r²SCAN+U predicts that CoRhF6 [P-1] has a calculated bandgap energy of 0.1 eV.

PBE gives AlB3O6 [I41md] a calculated smallest direct gap of 5.25 eV.

r²SCAN+U predicts that Li2WTcO6 [R3] has a density of 6.44 g cm⁻³ and a decomposition energy (negative if stable) of 34 meV/atom.

r2SCAN gives Fe3NiAs4 [P21/m] an atomic volume of 14 Å³/atom.

HSE06 predicts that cubic perovskite CsCdBr3 [Pm-3m] has a calculated bandgap energy of 1.9 eV. Measurements on CsCdBr3 (P63/mmc) find an optical gap of 4.1 eV (experimental value quoted from earlier work).

HSE06 predicts that IrSbP [P21/c] has a calculated bandgap energy of 1.5 eV.

PBE predicts that Ba3As2 [P-3m1] has a density of 4.85 g cm⁻³, a decomposition energy (negative if stable) of 27 meV/atom and a cohesive energy Ec of 3.40 eV atom⁻¹. In experiments on Ba3As2 (phase not stated), the density is 4.1 g/cm³ (288 K).

r²SCAN+rVV10 predicts that Cd3P2 [P42/nmc] has a bulk modulus B0 of 60 GPa.

r2SCAN gives KZnBi [P63/mmc] a density of 5.17 g cm⁻³, a decomposition energy (negative if stable) of -46 meV/atom, a cohesive energy Ec of 1.92 eV atom⁻¹ and a DOS(EF) of 0.016 per eV per atom.

r²SCAN+rVV10 gives BaSF [Cmce] a density of 4.46 g cm⁻³ and a cohesive energy Ec of 5.02 eV atom⁻¹.

r2SCAN predicts that Fe3O2(BO3) [P2/m] has an atomic volume of 10 Å³/atom. Measurements on it find a volume of 9.95 Å³/atom (diffraction).

PBE predicts that KAu [Pnma] has a net magnetic moment μ of 0.0 μB/atom.